Calculated properties

| compound | symmetry | system | functional | remark | average volume per atom [A^3/atom] | experiment |
|---|---|---|---|---|---|---|
| monoclinic Ge<sub>2</sub>Bi<sub>2</sub>Te<sub>5</sub> | Cm | -3% uniaxial strain along [010] | DFT (PBEsol) | - | 30.6 | - |
| tetragonal ZrCrN<sub>2</sub> | P4/mmm | +0.75% biaxial strain in the (001) plane | DFT (PBE) | - | 11.0 | - |
| trigonal Co<sub>4</sub>Cu<sub>3</sub>Al<sub>7</sub> | P3m1 | +1.6% uniaxial strain along [11-20] | EAM (force field) | doubtful: it relaxed to a cell whose proportions differ from the given one's by over 8% | 14.0 | - |
| TaNbS5 | Cmcm | - | vdW-DF-cx | - | 33.5 | - |
| YBaCuRuO5 | P4mm | +0.8% biaxial strain in the (001) plane | DFT (PBEsol) | - | 12.7 | - |
| hcp Si | - | - | DFT (LDA) | - | 13.9 | Si (Fd-3m): volume 20.02 Å³/atom (300 K, diffraction) |
| orthorhombic MnCoPdNi | Pmmm | - | PET-OMat-S (machine-learned potential) | - | 12.5 | - |
| MgZn2O3 | P3m1 | -2.4% biaxial strain in the (0001) plane | DFT (PBEsol) | - | 11.6 | - |
| Pt2Mo-type MoNi<sub>2</sub> | - | - | PET-MAD-S 1.6 (machine-learned potential) | - | 12.0 | - |
| hcp Ag | - | - | DFT (r2SCAN) | - | 17.4 | volume 17.81 Å³/atom (diffraction) |
| hexagonal RbAg<sub>4</sub>In<sub>6</sub> | P-6m2 | at 4 GPa | DFT (PBEsol) | - | 21.9 | - |
| monoclinic MoFeB<sub>8</sub> | C2/m | -0.75% uniaxial strain along [010] | DFT (PBE) | - | 7.9 | - |
| hexagonal TiCo<sub>2</sub> | P6<sub>3</sub>/mmc | - | DFT (PBEsol) | - | 11.8 | TiCo2 (Fd-3m): volume 12.55 Å³/atom (diffraction) |
| cubic Zr<sub>3</sub>Co<sub>6</sub>Ga<sub>2</sub> | Im-3m | - | DFT (PBE) | - | 14.3 | - |
| orthorhombic Mg<sub>3</sub>PAs | Cmme | -3% biaxial strain in the (100) plane | PET-OMAD-S+D3(BJ) (machine-learned potential) | - | 20.6 | - |
| CsAlO2 | Fd-3m | - | PET-MAD-S 1.6 (machine-learned potential) | - | 16.7 | volume 16.60 Å³/atom (diffraction) |